Calculated properties

| Crystal | Space group | Case | Method | Remark | Highest zone-center phonon [cm⁻¹] | experimental value |
|---|---|---|---|---|---|---|
| L12 Fe3Pt | Pm-3m | at 12 GPa | MACE-MPA-0 (machine-learned potential) | without LO-TO splitting | 244 | - |
| wurtzite GaP | P63mc | -1% uniaxial strain along [11-20] | PBEsol | without LO-TO splitting | 368 | unstrained GaP (zinc blende, F-43m): highest zone-centre phonon 367 cm⁻¹ (Raman spectroscopy) |
| orthorhombic Ti4PtAl7 | Pmmm, #47 | - | EAM (force field) | without LO-TO splitting | 296 | - |
| hexagonal MoSSe | P-6m2, #187 | - | CHGNet 0.3.0+D3(BJ) (machine-learned potential) | without LO-TO splitting | 403 | MoSSe (P3m1): highest zone-centre phonon 442 cm⁻¹ (film, 1 layer, 10 K, Raman) |
| In3BN4 | P3m1 | - | LDA | without LO-TO splitting | 1177 | - |
| trigonal InGa5As6 | P3m1, #156 | ε_[0001] = -1%, uniaxial | GFN1-xTB (tight binding) | without LO-TO splitting | 260 | - |
| rhombohedral CuAuTe2 | R-3m, #166 | using the CuSbTe2 cell parameters | PET-OMat-S (machine-learned potential) | without LO-TO splitting | 87 | - |
| orthorhombic Sr2ScNbO6 | Pmm2, #25 | using the Ba2ScNbO6 cell parameters | PBEsol | without LO-TO splitting | 730 | - |